Simulation summary

* zircon-type bismuth vanadate: HSE06 hybrid DFT calculated least direct gap 3.87 eV, density 6.28 g/cm³, energy above competing phases -62 meV/atom [observed: density = 6.25 g/cm³ (dreyerite, X-ray)]
* ilmenite-type sodium bismuthate: HSE06+D3 volume 14 Å³ per atom [observed: volume = 14.31 Å³/atom (diffraction)]
* L10 manganese aluminum: phonons alone in PBEsol, with the spins held in order, at 300 K (remark: relaxed again to a c axis 9% shorter than its try's) phonon-limited mean free path of electrons at 300 K 10.9 nm, phonon-limited resistivity at 300 K 14.18 μΩ cm
* Ba$_{2}$Te$_{3}$ in I4$_{1}$md, window: 120 400: r2SCAN meta-GGA highest vibration at Γ, without the longitudinal shift 168 cm⁻¹
* Sc$_{3}$BiS$_{6}$ in P2$_{1}$/m: HSE06 hybrid DFT calculated band gap 2.4 eV
* Sr3TaAs3O in Pnma: HSE06 hybrid DFT volume 28 Å³ per atom [observed: volume = 27.70 Å³/atom (293 K, diffraction)]
* Ga$_{16}$Co$_{3}$Y$_{4}$(1 0 3) surface in P4/mmm, spin polarization neglected: r2SCAN meta-GGA surface energy 1.3 J/m²
* CrTbGeO$_{5}$ in Pbam, gap: own, wavelength: 589, thickness: 500: r2SCAN+U with independent particles and r2SCAN+U's gap spread of the onset of absorption between polarisations 0.04 eV, absorption coefficient at 589 nm 0.00 per μm, limiting solar efficiency of a film 500 nm thick 0.5 %, electronic permittivity by independent particles 4.36, Abbe number 25.7
* Cu$_{2}$PtSc$_{3}$(10$\bar{1}$1) surface in P$\bar{3}$m1: r2SCAN meta-GGA surface energy 1.5 J/m²
* Pd$_{5}$Ni$_{4}$ in Immm: r2SCAN+rVV10 bulk modulus 189 GPa
* cesium bismuthide in Fm$\bar{3}$m: r2SCAN+rVV10 energy of formation -0.5 eV per atom
* ScZn$_{2}$SbO$_{6}$ in R3: r2SCANh, of the electrons alone, at long wavelengths birefringence 0.030, refractive index 1.999